First-principles data

Formula & Space group & System & Functional & V/N [Å³/atom] & experiment \\
\hline
Al$_{3}$HgLa & I4mm, tetragonal & - & PET-MAD-S 1.6 (machine-learned potential) & 21.6 & - \\
ordered Mg$_{0.25}$Zn$_{0.75}$O & P3m1, trigonal & +1.6% biaxial strain parallel to (0001) & PET-OMat-S (machine-learned potential) & 12.6 & - \\
Sn$_{2}$Pt & P-3m1, trigonal & - & r2SCAN+rVV10 & 22.9 & Sn2Pt (Fm-3m): volume 22.25 Å³/atom (diffraction) \\
B1 SrTe & - & - & DFT (PBEsol) & 36.2 & - \\